First-principles data

compound	symmetry	system	method	result	measured
RbScO2	P63/mmc	-	DFT-HSE06	theoretical band gap 5.09 eV	-
Pr2Pt4Al3	Cmce	(021) surface	DFT-r2SCAN	surface energy per unit area 1.37 J/m2	-
Ba3Sr5MnTi7O24	Cm	-	r²SCAN+U	cell volume per atom 12.2 Å³/atom	-
ScCoSn	Pnma	(210) surface	DFT-r2SCAN	surface energy per unit area 1.40 J/m2	-
MnAl3	P6_3/mmc, no. 194	-	r²SCAN+rVV10	crystallographic density D_x 3.69 g/cc; energy relative to competing phases 140 meV per atom; cohesive energy (E_coh) 3.76 eV/atom; DOS at E_F 0.32 per eV per atom	MnAl3 (phase not stated): density = 3.896 g/cm³ (X-ray)
ZnGeAsP	I2_12_12_1, no. 24	-	Boltzmann equation in r²SCAN	ratio of coherence conductivity κ_c to total lattice thermal conductivity κ_L at 300 K (BTE with the r2SCAN functional) 0.43 %; lattice thermal conductivity anisotropy ratio κ_max/κ_min at 300 K (BTE, r2SCAN) 1.05; lattice thermal conductivity along the least conductive direction at 300 K (BTE, r2SCAN) 22.28 W/mK; mean relative phonon linewidth at 300 K (BTE, r2SCAN) 0.74 %; mean phonon thermal conductivity at 300 K calculated with the r2SCAN functional 22.7 W/mK	-
ZnSnAsP	I2_12_12_1, no. 24	-	r²SCAN+rVV10	a-axis lattice thermal conductivity at 300 K (r2SCAN, phonon BTE) 24.44 W/mK; lattice contribution to the thermal conductivity along b at 300 K (Boltzmann transport, r2SCAN meta-GGA) 25.98 W/mK; c-axis lattice thermal conductivity at 300 K from the Boltzmann transport equation with r2SCAN 23.39 W/mK; MFP below which phonons contribute 50% of κ_lat at 300 K (r²SCAN, BTE) 719.7 nm; direction-averaged phonon thermal conductivity of the isotopically pure crystal at 300 K from the Boltzmann transport equation with r2SCAN 25.46 W/mK; four-phonon scattering rate of heat-carrying phonons normalized to their total rate at 300 K (Boltzmann equation, r2SCAN functional) 12.0 %	ZnSnAsP (alloy, I-42d): thermal conductivity = 2.3 W/(m K) (300 K, flash thermal diffusivity)
Th3In	Pm-3m, no. 221	-	DFT-r2SCAN	cell volume per atom 30.4 Å³/atom	-
ZnBeSi2N4	Pc, no. 7	-	DFT-r2SCAN	crystallographic density D_x 4.17 g/cc; energy relative to competing phases 31 meV per atom; cohesive energy (E_coh) 5.37 eV/atom	-
PbBi2S4	Pnma, no. 62	-	DFT-HSE06	theoretical direct band gap 1.75 eV	-
Fe6CoGe	P4/mmm, no. 123	-	DFT-r2SCAN	second-largest principal plasma energy ħω_p as a fraction of the largest 0.93; fraction of incident solar radiation absorbed by a flat surface 37 %; daylight transmittance at a film thickness of 10 nm 23 %; −ε_1/ε_2 at 633 nm 0.13; 633 nm reflectivity 56 %; reflectivity difference ΔR between polarisations at λ = 633 nm 6 points	-
Al5As3Se3	Pmm2, no. 25	-	r²SCAN+rVV10	cell volume per atom 23.8 Å³/atom	-